KVOBr3Cl [P1]
functional: GLLB-SC
calculated lowest direct bandgap: 1.705 eV

hexagonal NaBeAs [P6_3/mmc]
functional: MS2
calculated lowest direct bandgap: 1.963 eV

hexagonal calcia (CaO) [P6_3mc]
functional: PBEsol
calculated lowest direct bandgap: 3.764 eV
lab value: CaO (phase not stated): smallest direct gap = 6.88 eV (2 K, at X)

hexagonal cadmium telluride
functional: B1WC
calculated lowest direct bandgap: 1.639 eV
lab value: CdTe (P63mc): band gap = 1.47 eV (film, UV-Vis absorption)